Simulation summary

Within MACE-MPA-0 (machine-learned potential), Nb₂CoIr [Pmn2₁, no. 31] (remark: doubtful: it relaxed to a cell whose proportions differ from the given one's by over 8%) is found to have a G_Hill of 54.90 GPa, a VRH-averaged elastic modulus E of 151.7 GPa, a maximum phonon frequency at Γ (simulation cell) of 198.2 cm^-1, a mixing energy relative to NbCo and NbIr in the Pnma structure of 10.52 meV per atom, a VRH Poisson's ratio of 0.382 and an isotropic aggregate V_P of 4.994 km/s.
Within HSE06, Mg5In [Amm2] is found to have a computed energy gap of 0.00 eV.
Within PBEsol, the (001) surface of Ca2SiO4 [C2/c] (5.9 Å film) is found to have a VBM depth below vacuum of 6.46 eV.
MgHgZn₂Se₄ [Cm, no. 8] was studied in HSE06, where its lattice parameter a equals 15.46 angstrom, its lattice parameter b equals 4.154 angstrom, its unit-cell parameter c equals 7.160 angstrom, its ρ_calc equals 5.474 g/cc, its ⟨d_NN⟩ equals 2.509 angstrom and its interaxial angle β in the conventional cell equals 117.6 °.
the PbCuF₄(010) surface [C2/m, no. 12] (5.7 Å thin film) was studied in HSE06 (remark: doubtful: the cells may differ in a second way, such as a distortion that only some of them made, so their differences needn't come from the stated change), where its computed energy gap equals 4.19 eV.
GaI2 [C2] was studied in PET-OMat-S (machine-learned potential), where its V/N equals 47.3 Å³/atom. As measured, GaI2 (R3c) has a volume of 39.97 Å³/atom (diffraction).
Magnesium-site zinc (ZnMg) in MgMnAu₂ [P4/mmm, no. 123] (on 1 of 8 sublattice sites) was studied in vdW-DF2 (remark: doubtful: it includes the strain energy of another functional's geometry), where its substitutional energy equals 1.11 eV.
LaPdGeN [P4/nmm, no. 129] was studied in LDA, where its electronic density of states near the Fermi level (within about 0.2 eV) equals 0.405 states/eV per atom.